{"compound": "aluminium arsenide (AlAs)", "system": "[111] axis strained uniaxially by +1%", "method": "GW (G₀W₀@PBE)", "computed lowest direct bandgap [eV]": 2.893, "experiment": "unstrained AlAs (zincblende, F-43m): smallest direct gap = 3.03 eV (300 K, excitonic gap, photoluminescence)"}
{"compound": "RuIr intermetallic", "space_group": "P4/mmm", "method": "MACE-MPA-0 (machine-learned potential)", "Hill-averaged shear modulus G_H [GPa]": 249.1, "Young's modulus E in the Hill approximation [GPa]": 616.5, "C11 [GPa]": 752.6, "C12 [GPa]": 157.8, "C13 [GPa]": 263.2, "C33 [GPa]": 650.1}
{"compound": "B1 calcium monosulfide", "system": "+1.6% biaxial strain parallel to (111), zero out-of-plane strain", "method": "PBE0@PBE", "computed lowest direct bandgap [eV]": 5.134, "experiment": "unstrained CaS (Fm-3m): smallest direct gap = 5.3 eV"}
{"compound": "GaBPSb", "space_group": "P3m1", "method": "GGA-PBE", "conduction-band effective mass [m_e]": 0.42}
{"compound": "hexagonal diamond Si", "space_group": "P63/mmc", "method": "GGA-PBEsol", "average volume per atom [A^3/atom]": 20.0, "experiment": "Si (Fd-3m): volume = 20.02 Å³/atom (298 K, diffraction)"}
{"compound": "Ta3Ni", "space_group": "Pm-3m", "method": "GGA-PBEsol", "remark": "without LO-TO splitting", "highest-frequency Γ mode without LO–TO splitting [1/cm]": 196}
{"compound": "AlGa2SbAs2", "space_group": "I-4m2", "method": "GGA-PBEsol", "remark": "doubtful: the gap is so narrow that the bands may be inverted", "conduction-band effective mass [m_e]": 0.03}
{"compound": "lithium zinc phosphide (LiZnP)", "space_group": "F-43m", "method": "GGA-PBEsol", "computed lowest direct bandgap [eV]": 1.599}
{"compound": "L12 scandium trialuminide", "space_group": "Pm-3m", "system": "at p = 15 GPa", "method": "GGA-PBEsol", "cell parameter a [Å]": 3.904, "crystal density [g/cc]": 3.512, "average nearest-neighbor distance [Å]": 2.761, "smallest first-neighbour distance of aluminum [Å]": 2.761, "distance from Al to its farthest first-shell neighbor [Å]": 2.761, "ΔV/V_0 [%]": -11.89, "experiment": "ScAl3 (L12 ordered cubic, Pm-3m) at ambient pressure: a = 4.103 Å (300 K); ScAl3 (Pm-3m) at ambient pressure: density = 3.032 g/cm³ (X-ray density)"}
{"compound": "Cs3RbI4", "space_group": "Pm-3m", "method": "GGA-PBEsol", "Hill-averaged shear modulus G_H [GPa]": 4.65, "Young's modulus E in the Hill approximation [GPa]": 12.14, "highest phonon frequency at q = 0 for the cell used in the calculation [1/cm]": 70.19, "energy relative to the composition-weighted average of RbI and CsI in their Fm-3m forms [meV per atom]": 5.553, "Hill-averaged Poisson ratio": 0.304, "polycrystalline longitudinal elastic wave velocity v_l [km s⁻¹]": 2.090}
{"compound": "SnGe3O8", "space_group": "Immm", "method": "GGA-PBEsol", "Hill-averaged shear modulus G_H [GPa]": 110.4, "Young's modulus E in the Hill approximation [GPa]": 282.7, "highest phonon frequency at q = 0 for the cell used in the calculation [1/cm]": 819.0, "energy relative to the composition-weighted average of SnO2 and GeO2 in their P42/mnm forms [meV per atom]": 38.41, "Hill-averaged Poisson ratio": 0.280, "polycrystalline longitudinal elastic wave velocity v_l [km s⁻¹]": 7.550}
{"compound": "hafnium titanium zirconium nitride (Hf2TiZrN4)", "space_group": "I-4m2", "method": "RPBE", "ΔE_f [eV per atom]": -1.54}
{"compound": "mercury zinc telluride (HgZn2Te3)", "space_group": "I-4m2", "method": "GGA-PBEsol", "cell parameter a [Å]": 4.390, "unit-cell parameter c [Å]": 18.71, "crystal density [g/cc]": 6.580, "average nearest-neighbor distance [Å]": 2.665}
{"compound": "gallium aluminum phosphide (GaAlP2)", "space_group": "P3m1", "method": "GGA-PBEsol", "Hill-averaged shear modulus G_H [GPa]": 47.80, "Young's modulus E in the Hill approximation [GPa]": 120.9, "C11 [GPa]": 155.8, "C12 [GPa]": 57.01, "C13 [GPa]": 40.99}
{"compound": "AlB2-type scandium diboride", "space_group": "P6/mmm", "system": "shear strain of +2.25% between the [11-20] and [1-100] directions", "method": "GGA-PBEsol", "room-temperature resistivity [μΩ·cm]": 7.9, "experiment": "unstrained ScB2 (P6/mmm): resistivity = 55 μΩ cm (293 K, approximate, read from a figure)"}
{"compound": "fluorite-type Ga2Au", "method": "r²SCAN", "bulk modulus B_0 [GPa]": 85}